First-principles data

Within MEAM (force field), CoNi₅ (P6̄2m) is found to have a bulk modulus of 193 GPa.
Within r2SCAN+D3(BJ), Y₃RhAgPdGa₃ (P6̄) is found to have a volume of 19 Å³ per atom.
Within MACE-MPA-0+D3(BJ) (machine-learned potential), Ga₂AlAs₃ (Cmc2₁) (uniaxially strained by -1.5% along [100]) is found to have a volume of 23 Å³ per atom.
Within DFT-PBEsol, NaInAsH (P6₃mc) is found to have a volume of 21 Å³ per atom.
brannerite-type zinc metavanadate (C2/m) was studied in DFT (LDA), where its volume equals 10 Å³ per atom. Measurements on ZnV2O6 (C2) find a volume of 11.07 Å³/atom (diffraction).
Within DFT-r2SCAN, LiRa₂ReO₆ (Fm3̄m) is found to have an effective mass of electrons of 1.01 m₀.
HfIrAu (Cmcm) was studied in DFT-HSE06, where its theoretical band gap E_g equals 0.0 eV.
Pd₂Fe₃Ni₂ (R3m) was studied in DFT-r2SCAN, where its ρ equals 9.344 g cm⁻³, its average distance from each atom to its closest neighbor equals 2.530 Å, its lattice parameter a equals 2.640 Å, its lattice parameter c equals 43.98 Å and its average nearest-neighbor distance at the 12-coordinate Fe site equals 2.609 Å.